DFT results

- CuRbI₄ in P4₂/m, No. 84: DFT (r2SCAN) volume 41 Å³ per atom
- WGe2 in I4/mmm: DFT (r2SCAN) volume 15 Å³ per atom
- Zr4Ti2Zn9Al3 in R-3m: DFT-PBE largest atomic moment 0.82 μB, magnetisation 0.15 T, size of the spin polarisation at Fermi level 33 %, lead of parallel spins over the best other order 2 meV per magnetic atom
- BaRaTe₂ in P4/mmm, No. 123: HSEsol formation energy -1.8 eV per atom
- ThBaO₃ in R3̄c, No. 167: DFT (r2SCAN) electronic permittivity by r2SCAN 4.00
- AlPO4 in C2, temperature: 1200: PET-MAD, by heating in classical dynamics temperature of its mean structure's first change of symmetry in dynamics under a universal potential 112 K
- V₃MnO₅ in P1̄, No. 2: r2SCAN+U formation energy -2.3 eV per atom
- CrMnCsTe₂ in I4̄m2, No. 119: r2SCAN+rVV10 formation energy -0.8 eV per atom
- Gd2NiIr3Si4 in P-4m2: DFT (r2SCAN) shear modulus 103 GPa, Young's modulus 257 GPa
- ThPbF₆ in P6̄, No. 174, element: Th: PBEsol, harmonic lowest optical phonon at Γ (negative if imaginary) by PBEsol 63 cm⁻¹, highest phonon at Γ without the LO shift by PBEsol 452 cm⁻¹, lowest phonon among the waves that double the cell (negative if imaginary) by PBEsol 22 cm⁻¹, most imaginary phonon (negative, or 0 if there is none) by PBEsol 0 cm⁻¹, top of the phonon spectrum by PBEsol 457 cm⁻¹, mean phonon frequency by PBEsol 216 cm⁻¹
- CdNiC₂N₂ in P31m, No. 157: r2SCAN+rVV10 density 4.56 g/cm³, cohesive energy 4.87 eV/atom
- FeTa2MoO8 in Imm2: r2SCAN+U volume 12 Å³ per atom
- Cu₃SbSe₃ in R3̄, No. 148: r2SCANh net magnetic moment 0.0 μB per atom
- MnThB₄ in Cmmm, No. 65: DFT (r2SCAN) shear modulus 163 GPa, Young's modulus 372 GPa
- VSiO₃ in R3c, No. 161: r2SCAN+U density 4.72 g/cm³, energy above competing phases 322 meV/atom
- SnCs₂O₂Se in Cmcm, No. 63: DFT (r2SCAN) electronic permittivity by r2SCAN 3.81
- PdLiH in P4/mmm, No. 123: DFT-PBE formation energy -0.4 eV per atom
- CrNiAgF₆ in R3, No. 146: DFT-PBE net magnetic moment 0.6 μB per atom
- Y2FeMoO7 in Imma: r2SCAN+U volume 12 Å³ per atom
- BiCsF₆ in R3̄m, No. 166: a learned potential, harmonic, on a structure that the potential relaxed and DFT didn't lowest optical phonon at Γ (negative if imaginary) by a learned potential 7 cm⁻¹, highest phonon at Γ without the LO shift by a learned potential 597 cm⁻¹, lowest phonon among the waves that double the cell (negative if imaginary) by a learned potential -33 cm⁻¹, most imaginary phonon (negative, or 0 if there is none) by a learned potential -33 cm⁻¹, top of the phonon spectrum by a learned potential 625 cm⁻¹
- Sc₂Cl₃ in P6₃22, No. 182: DFT (r2SCAN) (remark: the magnetic order is undecided) net magnetic moment 0.0 μB per atom
- beta-Mn2V2O7 in C2/m: r2SCAN+U volume 13 Å³ per atom [measured: volume = 12.85 Å³/atom (diffraction)]
- CuCsH₂ in C2/c, No. 15: a learned potential, on a structure that the potential relaxed and DFT didn't volume by a learned potential, on a structure that it relaxed and DFT didn't 18.79 Å³ per atom, formation energy by a learned potential, on a structure that it relaxed and DFT didn't -0.174 eV per atom, energy above rivals by a learned potential, on a structure that it relaxed and DFT didn't -36 meV per atom
- SrNa₂As₂ in I4/mmm, No. 139: HSEsol net magnetic moment 0.0 μB per atom